1. rock-salt FNa [Fm-3m]: DFT (PBEsol) hole conductivity effective mass (directional harmonic mean) 2.335 m_e, shear modulus (VRH average) 32.03 GPa, E$_{VRH}$ 79.06 GPa, elastic tensor component C$_{11}$ 105.0 GPa, elastic tensor component C$_{12}$ 21.86 GPa [experiment: shear modulus 31.4 GPa (298 K, ultrasonic pulse superposition), Young's modulus 77 GPa (polycrystal, 298 K), C11 97 GPa (NaCl type, single crystal, 300 K), C12 24.2 GPa (single crystal)]
2. fluorite-type F$_{2}$Hg, P = 1.5 GPa: DFT (PBE) hole conductivity effective mass (directional harmonic mean) 2.745 m_e
3. BaTe$_{3}$ [P-42$_{1}$m]: DFT (LDA) (remark: doubtful: the cells may differ in a second way, such as a distortion that only some of them made, so their differences needn't come from the stated change) hole conductivity effective mass (directional harmonic mean) 0.425 m_e
4. alpha-LiFeO2-type InLiO$_{2}$, +1% isotropic strain within the (001) plane: DFT (PBEsol) hole conductivity effective mass (directional harmonic mean) 1.196 m_e, ΔE vs. the undeformed cell 1.384 meV/atom, mean in-plane stress (negative in compression) 2.151 GPa